compound	space group	case	method	remark	result	expt.
Mo2 Si10 W3	Fmmm	-	PBEsol	-	mean density of states in a window of roughly ±0.4 eV centred on EF 0.123 states/eV per atom	-
C4 Hf1 Nb1 Ta2	R3m	-	MACE-MPA-0 (machine-learned potential)	-	VRH shear modulus G 210.3 GPa; VRH Young's modulus 524.1 GPa; elastic tensor component C11 609.4 GPa; elastic tensor component C12 194.1 GPa; elastic tensor component C13 221.8 GPa; elastic tensor component C33 600.6 GPa	-
InYAlN3	P21	-	PBEsol	-	average nearest-neighbor distance at the 4-coordinate Y site 2.268 angstrom	-
Mn1 Rb1 Te2	I-4m2	+1.5% biaxial strain in the (001) plane	LDA	doubtful	E_strained − E_unstrained 0.658 meV atom⁻¹	-
Co3 Y1	R-3m	-1.6% biaxial strain in the (0001) plane	PBEsol	-	atomic volume 13.5 Å^3/atom	unstrained Co3 Y1 (R-3m): volume = 14.79 Å³/atom (diffraction)
Ca1 O6 Pb1 Sn2	P4/mmm	-	LDA	doubtful	hole effective mass mh* harmonically averaged over directions 1.674 m_e	-
Bi2 Ga1 Sb1 Te6	Cm	-0.75% biaxial strain in the (100) plane	rev-vdW-DF2	-	a 20.68 angstrom; b 4.255 angstrom; length of lattice vector c 7.433 angstrom; mass per unit volume 7.056 g cm⁻³; mean nearest-neighbour distance 2.953 angstrom; distance from antimony to the closest atom in its first coordination shell 2.966 angstrom	-
Ca1 In2 Sn1	P4/mmm	on the lattice of CaSnPb2	r2SCAN	-	mean nearest-neighbour distance 3.437 angstrom; average nearest-neighbor distance at the 12-coordinate In site 3.441 angstrom	-
Ge1 O3 Sr1	R32	at 5 GPa	MACE-MPA-0 (machine-learned potential)	-	atomic volume 12.8 Å^3/atom	Ge1 O3 Sr1 (C2/c) at ambient pressure: volume = 15.91 Å³/atom (293 K, diffraction)
BaK2S2	P-3m1	-	r²SCAN+rVV10	doubtful	hole effective mass mh* harmonically averaged over directions 2.564 m_e	-
Mo2 Nb1 S8 Ti1	P3m1	-3% uniaxial strain along [1-100], other dimensions held	PBE+D3(BJ)	-	mean density of states in a window of roughly ±0.4 eV centred on EF 0.288 states/eV per atom; E_strained − E_unstrained 10.91 meV atom⁻¹; uniaxial stress σ (positive in tension) -6.356 GPa	-
CaAl2ZrO6	P4/mmm	-	MACE-MPA-0 (machine-learned potential)	-	bulk modulus 189 GPa	-
CsCl-type HgMn	Pm-3m	+1% uniaxial strain along [001]	PET-OMat-S (machine-learned potential)	-	E_strained − E_unstrained 0.140 meV atom⁻¹; uniaxial stress σ (positive in tension) 0.192 GPa	-
Ge2 Pt7 Si2	P3m1	-	LDA	-	enthalpy of formation -0.45 eV/atom	-
Mo4Se5Te3	Pm	-0.5% biaxial strain in the (001) plane	PBE+D3(BJ)	doubtful	average ε∞ 15.79; long-wavelength refractive index n∞ averaged over polarisation directions 3.974	-
LaCrO3	Pnma	-	PBE	not the ground state	highest spin moment of any atom 2.341 μ_B	ordered moment = 2.49 μB (powder, for Cr, neutron diffraction)
N3 Nb1 Ta1 V1	P3m1	+1.2% biaxial strain in the (0001) plane	PBE	doubtful	mean density of states in a window of roughly ±0.2 eV centred on EF 0.128 states/eV per atom	-
SrPbHf2O6	P4/nbm	-	HSE06@PBE	-	calculated energy gap 4.48 eV	-
As2 B1 Ga1	R3m	+2% biaxial strain in the (10-10) plane, other dimensions held	CHGNet 0.3.0 (machine-learned potential)	-	softest optical mode frequency at q = 0 (negative if unstable) 40.69 cm-1	-
Al1 Ru8 Ta3	R3m	-	revPBE	doubtful: it includes the strain energy of another functional's geometry	enthalpy of formation 0.01 eV/atom	-
Al6 C10 Hf3 Ta3	P-3m1	-	SevenNet-l3i5 (machine-learned potential)	-	softest optical mode frequency at q = 0 (negative if unstable) 32.29 cm-1	-
Bi1 Na1 O8 Ti4	R3m	-	SevenNet-0 (machine-learned potential)	-	VRH shear modulus G 26.45 GPa; VRH Young's modulus 73.99 GPa; elastic tensor component C11 181.6 GPa; elastic tensor component C12 92.53 GPa; elastic tensor component C13 89.77 GPa; elastic tensor component C33 186.9 GPa	-
Cu2NiSn	Pm	+1.5% shear strain between [001] and [010]	PBE	-	calculated energy gap 0.00 eV	-
Mg3MnTe4	P-4m2	+2.25% biaxial strain in the (001) plane	LDA	-	magnetization M 0.00 μB per atom	-